DFT results

* Mn₂LuGe₂ (space group I4/mmm): vdW-DF2 (remark: doubtful: it includes the strain energy of another functional's geometry) E_form -0.22 eV atom⁻¹
* Ag₂Rb₅KBr₄ (space group C2/m), -1.5% uniaxial strain along [100]: r²SCAN strain energy 0.327 meV atom⁻¹, uniaxial normal stress (compression negative) -0.161 GPa
* Co2CuPtRu2Si6 (space group Pm): r²SCAN density 7.416 g/cm³, average nearest-neighbor distance 2.294 Å, cell length a 6.342 Å, b 3.768 Å, c 7.316 Å, interaxial angle β in the conventional cell 106.9 degrees
* zinc-blende ZnS (space group F4̄3m): HSE E_form -0.94 eV atom⁻¹; vs expt.: formation enthalpy = -205.98 kJ/mol, or -1.0674 eV/atom (298 K, more stable of two crystalline forms)
* GaAu₅P (space group P4/mmm): HSE volume per atom 17.8 Å3/atom
* Ba2Mg2AgAu3Zn2 (space group C2): v2-sregTM D(E) averaged from about 0.2 eV below to about 0.2 eV above EF 0.455 states/eV per atom
* MoSeTe (space group P1̄): rev-vdW-DF2 D(E) averaged from about 0.4 eV below to about 0.4 eV above EF 0.356 states/eV per atom
* Mg2PtPd3 (space group Cmmm): mBEEF D(E) averaged from about 0.2 eV below to about 0.2 eV above EF 0.458 states/eV per atom
* Ni₂PtRu₃ (space group Pmma): rSCAN D(E) averaged from about 0.4 eV below to about 0.4 eV above EF 1.369 states/eV per atom
* IrRhZnGa (space group F-43m): r²SCAN bulk elastic modulus 224 GPa
* AuCl₃ (space group P2₁/c), +1% biaxial strain in the (001) plane: HSE06+D3 calculated Eg^dir 2.723 eV
* MoHgO₄ (space group P2/c): r²SCAN (remark: doubtful: two programs disagree under PBEsol) optical reflectance for 589 nm light 24.13 %
* Co₃Mn₂Si (space group Cmmm): SevenNet-0 (machine-learned potential) (remark: without LO-TO splitting) top zone-centre optical mode 359 cm⁻¹
* SrCoPdO6 (space group P312): r²SCAN D(E) averaged from about 0.4 eV below to about 0.4 eV above EF 0.462 states/eV per atom, spin polarisation in the vicinity of the Fermi level -83.87 %, highest spin moment of any atom 1.202 μ_B
* Cr₂LaSiGeC (space group P4mm): PET-OMat-S (machine-learned potential) (remark: without LO-TO splitting) top zone-centre optical mode 500 cm⁻¹
* Y₂SrS₃ (space group P3̄m1), P-3m1 order with 17% unlike pairs: WC (remark: doubtful: it includes the strain energy of another functional's geometry) energy difference ΔE with respect to the P3̄m1 arrangement having 33% dissimilar-atom pairs 7.618 meV atom⁻¹
* Bi₂SnBa₂ (space group Cmc2₁): HSE density 6.673 g/cm³, average nearest-neighbor distance 3.203 Å, cell length a 4.722 Å, b 22.65 Å, c 7.551 Å, mean Sn-site bond distance (CN = 4) 3.154 Å
* Mn2Fe3Co2 (space group I4mm): GGA-PBEsol (remark: doubtful) magnetic moment 0.72 μB per atom
* Ta₂B (space group I4/mcm), +3% biaxial strain in the (001) plane: GGA-PBEsol volume per atom 13.9 Å3/atom; vs expt.: unstrained Ta2B (I4/mcm): volume = 13.56 Å³/atom (diffraction)
* K2MoOCl5 (space group I4mm), -1% uniaxial strain along [100]: WC magnetic moment 0.11 μB per atom
* Ir₁₃Mn₃ (space group Amm2): HSE (remark: not the ground state) D(E) averaged from about 0.4 eV below to about 0.4 eV above EF 0.622 states/eV per atom, spin polarisation in the vicinity of the Fermi level 16.70 %, highest spin moment of any atom 4.138 μ_B
* Hf6AlGa2N3 (space group C2/m): GGA-PBEsol (remark: without LO-TO splitting) top zone-centre optical mode 551 cm⁻¹
* ZnAg₂SiS₂Te₂ (space group Cm): SG4 calculated bandgap energy 0.44 eV
* Ga2TeS (space group P4/mmm), on the lattice of Al2TeS: r²SCAN D(E) averaged from about 0.2 eV below to about 0.2 eV above EF 0.319 states/eV per atom, average Fermi velocity 9.178 10⁵ m/s
* Sb₂SSeTe (space group C2/m), -3% biaxial strain in the (100) plane, other dimensions held: rev-vdW-DF2 average nearest-neighbor distance 2.828 Å, shortest Te–neighbor distance in the first coordination shell 2.944 Å, distance from tellurium to the furthest atom in its first coordination sphere 2.966 Å
* C10H2F4O2Te (space group P-1): HSE06+D3 calculated Eg^dir 3.706 eV
* GaLaH₄F₂ (space group I4/mmm): EV93 (remark: doubtful) harmonic mean of the directional hole effective masses 0.613 m₀
* C12H12N2Te2 (space group P-1): r2SCAN+D3(BJ)-ATM conduction-band effective mass 1.30 m₀
* C₁₀H₈BrN₃O₂ (space group P2₁/m): r2SCAN+D3(BJ) (remark: doubtful: the k-points may have missed a band edge, or a crossing of bands) harmonic mean of the directional hole effective masses 4.803 m₀
* ZrCdN₂ (space group I4₁/amd): DFT-LDA volume per atom 12.5 Å3/atom
* Al6Si5 (space group R-3c), at 15 GPa: HSE relative change in volume ΔV/V0 -12.82 %
* CoCu₇ (space group I4/mmm): r²SCAN D(E) averaged from about 0.4 eV below to about 0.4 eV above EF 0.359 states/eV per atom, highest spin moment of any atom 1.782 μ_B